Experiment gives Cs2Pt3S4 (Fmmm) a volume of 26.22 Å³/atom (diffraction).
Q: What does r2SCAN+rVV10 give for orthorhombic cesium platinum sulfide (Cs₂Pt₃S₄) [Fmmm]?
A: The volume per atom is 26.2 Å³/atom.

Q: What does r2SCAN+rVV10 give for orthorhombic Bi₂InO₃I₃ [Pmmn]?
A: The density ρ is 7.27 g/cc, the energy relative to the most stable decomposition products is 32 meV atom⁻¹ and the cohesive energy is 3.46 eV per atom.